Compound & Space group & System & Functional & Remark & Computed band-gap energy [eV] & lab value \\
\hline
germanium monoselenide & #156 & - & HSE & - & 0.51 & GeSe (Pnma): band gap 1.08 eV (powder, optical reflectance) \\
FeSi2 & P4/mmm & (110) surface, 5.7 Å film & HISS & - & 0.00 & bulk FeSi2 (β, Cmce): band gap 0.89 eV (direct, optical absorption) \\
SbTi$_{3}$ & #140 & (100) face, 10.4 Å film & HSE & - & 0.00 & bulk SbTi3 (A15, Pm-3n): band gap 0 eV (a metal, no gap) \\
NbAu2 & I4/mmm & (001) surface, 6.0 Å film & HISS & - & 0.00 & - \\
BaBi2O4 & C2/m & sheet, 1 layer & TASK & doubtful & 4.60 & - \\
CaHgO$_{2}$ & #12 & - & revPBE0 & - & 4.73 & - \\
Ba$_{6}$O$_{2}$PbSc & #225 & - & GGA-PBEsol & - & 0.00 & - \\
Co$_{8}$Fe$_{3}$Ni$_{2}$Ru$_{3}$ & #42 & - & HSE12s & - & 0.00 & - \\
As$_{2}$LaMg$_{2}$ & #164 & (11-20) face, 10.9 Å film & HSE & - & 0.00 & - \\
CoV & - & (110) film, about 10 Å thick, with Fe for the outermost Co & r²SCAN & doubtful & 0.00 & - \\
BaPdAs & P-6m2 & (11-20) surface, 10.8 Å film & HISS & - & 0.00 & - \\
B$_{2}$IrLa$_{2}$N$_{2}$Rh & #115 & (001) face, 15.0 Å film & rev-vdW-DF2 & - & 0.00 & - \\
AuCu$_{2}$ & #139 & - & r2SCAN+SOC & - & 0.00 & - \\
Br$_{6}$Tl$_{2}$Zr & - & (001) film, about 12 Å thick (on the ordered crystal's own axes) & GW (G0W0 from PBE) & - & 4.63 & - \\
Fe2Co5NiPd4 & Cm & - & HSE & - & 0.00 & - \\
GaNTi$_{2}$ & #160 & (11-20) face, 7.4 Å film & HSE & - & 0.00 & - \\